First-principles data

NaCuPO₄ (P2₁/c) / r²SCAN / E_hull: 0.0 meV/atom / cohesive energy (E_coh): 4.79 eV/atom / density: 3.93 g/cm³
MgBe₂Se₃ (Cc) / r2SCAN shifted to the HSE06 gap / principal refractive index at 589 nm (axis inclined 15° to c): 2.35 / n (E ∥ b, λ = 589 nm): 2.35 / refractive index at 589 nm in a direction 33° from the a axis: 2.36
YZrRh (P-62m) / r²SCAN / mean atomic volume: 22.2 Å³ per atom
Ca2AgCoN2 (Pmmm) / r²SCAN / largest local spin moment inside an integration sphere: 1.37 μ_B
Sc₃Ag₈ (C2/m) / r²SCAN / ΔEf: -0.20 eV/atom
Cs₃TlNp₂O₉ (P-3m1) / r2SCAN shifted to the HSE06 gap / calculated absorption threshold measured from the band-gap energy: 0.58 eV / direct absorption edge (α = 10 μm⁻¹): 3.15 eV / absorption coefficient at 589 nm from direct transitions: 0.00 per μm / ideal solar conversion efficiency of a 0.5 micron thick PV cell without phonon-assisted absorption: 6.7 %
C₁₄H₁₄CdN₂O₅S₂ (C2/c) / HSE06 / calculated minimum vertical gap between the valence and conduction bands: 4.16 eV / calculated Eg (with SOC): 4.16 eV
TlCuMnCl₅ (C2/c) / r2SCAN+U+rVV10 / calculated Eg: 0.09 eV
MgVRhIr (F-43m) / r²SCAN / bare conduction-electron plasma energy Ep: 2.41 eV / energy of the lowest plasmon mode: 17.25 eV / solar energy absorption of an opaque layer: 41 % / VLT (10 nm film): 17 % / avg. Im ε_inter for λ from 800 to 2500 nm: 41
Sr2Cr3As2O2 (I4/mmm) / r²SCAN / largest local spin moment inside an integration sphere: 3.13 μ_B; vs experiment: ordered moment 2.68 μB (for Cr, neutron powder diffraction)
La6TeSe3S2 (C2/m) / r2SCAN+rVV10 / mean atomic volume: 28.1 Å³ per atom
EuGdSe2 (R-3m), 155Gd Mössbauer spectrum / r2SCAN+rVV10 / Gd isomer shift relative to the SmPd₃ source: 0.67 mm/s / quadrupolar coupling constant at the Gd nucleus: -0.14 mm/s / Vzz(Gd): -0.31 ×10²¹ V/m² / EFG asymmetry parameter η at the Gd site: 0.00
MnAl₅ (P-62m) / r²SCAN / net spin moment: 0.00 μB/atom
TaWO₅ (C2/c) / r2SCAN+U / tantalum 5d occupation number per atom: 2.3 / normalized first moment of the occupied Ta 5d projected density of states about the VBM: -4.85 eV / tungsten 5d occupation number per atom: 3.2 / normalized first moment of the occupied W 5d projected density of states about the VBM: -4.35 eV / oxygen 2p occupation number per atom: 4.9 / normalized first moment of the occupied O 2p projected density of states about the VBM: -3.67 eV
AcRhBr (R-3m) / r2SCAN+rVV10 / calculated Eg: 0.00 eV
BaPt₂As₂ (I4/mmm) / r²SCAN / calculated Eg: 0.00 eV